{"formula": "hexagonal ZrO", "xc": "DFT (r2SCAN)", "cell volume per atom [A^3/atom]": 12.9, "experiment": "ZrO (Fm-3m): volume 12.33 Å³/atom (diffraction)"}
{"formula": "double perovskite MoFeBa2O6", "xc": "r2SCAN+U", "cell volume per atom [A^3/atom]": 13.5, "experiment": "volume 13.13 Å³/atom (diffraction)"}
{"formula": "Mn3F8", "sg": "P2, No. 3", "xc": "r2SCAN+U", "cell volume per atom [A^3/atom]": 13.0}
{"formula": "CrMnB2O5", "sg": "P-1, No. 2", "xc": "r2SCAN+U+rVV10", "cell volume per atom [A^3/atom]": 10.5}